Formula; Space group; Functional; Remark; Formation energy [eV atom⁻¹]; experiment
SrCaNb2O6; Imm2; r²SCAN; -; -3.1; -
TaPd; P4/nmm; PBE; -; -0.4; -
MgSn5Se6; P4mm; r²SCAN+rVV10; -; -0.4; -
CuZnO2; P4/mmm; PW91; doubtful: it includes the strain energy of another functional's geometry; -0.9; -
α-GeS; -; PBE; doubtful: it includes the strain energy of another functional's geometry; -0.3; formation enthalpy = -69 kJ/mol (298 K)
AlB3N3As; P3m1; r²SCAN+rVV10; doubtful: it includes the strain energy of another functional's geometry; -0.2; -
Ni2Na2K4O5; P4_2/mnm; PBE+U; -; -1.3; -
Ga5NP3As; Cm; PBE; -; -0.3; -
Zn3CdSe4; P3m1; PBEsol; -; -0.6; -
Ga4TeSe3; P3m1; PBE+D3(BJ); -; -0.5; -
SnGe; P2/c; LDA; -; 0.1; -
AlGaPSb; P3m1; PET-OMat-S (machine-learned potential); -; -0.3; -
Au5Rb; P6/mmm; r²SCAN; -; -0.2; -
WSnS2Se2; P3m1; rev-vdW-DF2; -; -0.3; -
SnIn5; R32; PBE+D3(BJ); doubtful: it includes the strain energy of another functional's geometry; 0.0; -
Ti3ZrSi3Ge; Pm; r²SCAN; -; -0.8; -
Bi2Sb2Se3Te3; Cm; r²SCAN+rVV10; doubtful: it includes the strain energy of another functional's geometry; -0.2; -
RbAu3O2; P-3m1; MACE-MPA-0 (machine-learned potential); -; -0.4; -
SnMg3Se2Te2; Pmmm; PBE; doubtful: it includes the strain energy of another functional's geometry; -0.7; -
RbN3; P4/mmm; LDA; doubtful: it includes the strain energy of another functional's geometry; -0.4; RbN3 (I4/mcm): formation enthalpy = -0.2929 kJ/mol, or -0.0007589 eV/atom (thermochemical measurement)
Nb2ZrHf3N6; P3m1; PBEsol; -; -1.8; -
WS3; P6/mmm; optB88-vdW; -; -0.2; -
Mo3WS8; Pmm2; rev-vdW-DF2; -; -1.0; -
Cs2BrCl; P4/mmm; PBE; -; -2.0; -